Computed values

At the DFT-HSE06 level, ordered GaTa0.25Nb0.75O4 (C2, #5) shows a lattice parameter a of 9.204 Å, a unit-cell parameter b of 11.15 Å, a unit cell dimension c of 6.727 Å, a density of 6.503 g/cm³, an average nearest-neighbor distance of 1.916 Å and a cell angle beta (conventional cell) of 132.6 degrees.
At the HSE06+D3 level, urea phase I (CH4N2O) (at 2 GPa) shows a lattice parameter a of 5.306 Å, a unit cell dimension c of 4.622 Å, a density of 1.533 g/cm³, an average nearest-neighbor distance of 1.075 Å, a minimum distance from O to its nearest neighbors of 1.268 Å and a d_max from O to its first coordination shell of 1.268 Å. Experiment gives CH4N2O (P-421m) at ambient pressure a = 5.578, c = 4.686 Å (293 K, diffraction).
According to DFT-PBEsol, LaO6V2 (C2/m, #12) has a lattice parameter a of 10.73 Å, a unit-cell parameter b of 3.807 Å, a unit cell dimension c of 6.889 Å, a density of 4.116 g/cm³, an average nearest-neighbor distance of 1.811 Å and a cell angle beta (conventional cell) of 105.0 degrees.
According to DFT-r2SCAN, IrTi2 (Fd-3m, #227) (+1.2% biaxial strain in the (111) plane) has a lattice parameter a of 11.68 Å, a density of 9.608 g/cm³, an average nearest-neighbor distance of 2.582 Å, a minimum distance from Ir to its nearest neighbors of 2.563 Å, a d_max from Ir to its first coordination shell of 2.620 Å and a perpendicular strain ε⊥ along the (111) normal of -1.436 %.
According to DFT-r2SCAN, Ga2LaMgNi2 (P-3m1, #164) has a lattice parameter a of 4.203 Å, a unit cell dimension c of 7.045 Å, a density of 6.473 g/cm³ and an average nearest-neighbor distance of 2.603 Å.
According to DFT-HSE06, BiLuO4 (P21/c, #14) (+1% uniaxial strain along [001]) has a lattice parameter a of 7.703 Å, a unit-cell parameter b of 5.376 Å, a unit cell dimension c of 7.742 Å, a density of 9.362 g/cm³, an average nearest-neighbor distance of 2.084 Å and a minimum distance from Bi to its nearest neighbors of 2.034 Å.
At the DFT-r2SCAN level, Sc3GaO (Pm-3m) shows a lattice parameter a of 4.336 Å, a density of 4.492 g/cm³, an average nearest-neighbor distance of 2.348 Å and a d_min(Ga–any atom) of 3.066 Å.
At the DFT-PBEsol level, NiSi4Ta2Ti (Pmm2, #25) (at 6 GPa) shows a lattice parameter a of 3.399 Å, a unit-cell parameter b of 7.316 Å, a unit cell dimension c of 4.428 Å, a density of 8.757 g/cm³, an average nearest-neighbor distance of 2.470 Å and a minimum distance from Ti to its nearest neighbors of 2.575 Å.
According to DFT-HSE06, ordered Cd0.25Hg0.25Zn0.5S (I-42m, #121) (+2% uniaxial strain along [001]) has a lattice parameter a of 5.587 Å, a unit cell dimension c of 11.68 Å, a density of 5.210 g/cm³, an average nearest-neighbor distance of 2.415 Å, a minimum distance from S to its nearest neighbors of 2.371 Å and a d_max from S to its first coordination shell of 2.555 Å.
According to DFT-r2SCAN, CdCu7 (Fm-3m, #225) (at 20 GPa) has a lattice parameter a of 7.125 Å, a density of 10.23 g/cm³, an average nearest-neighbor distance of 2.519 Å, a minimum distance from Cu to its nearest neighbors of 2.519 Å, a d_max from Cu to its first coordination shell of 2.519 Å and a relative volume variation of -10.13 %.
According to DFT-r2SCAN, Ru4Cu (Immm) (-2.4% biaxial strain in the (001) plane) has a lattice parameter a of 2.627 Å, a unit-cell parameter b of 3.636 Å, a unit cell dimension c of 13.50 Å, a density of 12.05 g/cm³, an average nearest-neighbor distance of 2.583 Å and a minimum distance from Ru to its nearest neighbors of 2.572 Å.
According to DFT-PBEsol, CoFeNi6 (Cmcm, #63) (-0.5% biaxial strain in the (010) plane) has a lattice parameter a of 4.893 Å, a unit-cell parameter b of 13.99 Å, a unit cell dimension c of 4.891 Å, a density of 9.263 g/cm³, an average nearest-neighbor distance of 2.437 Å and a minimum distance from Ni to its nearest neighbors of 2.421 Å.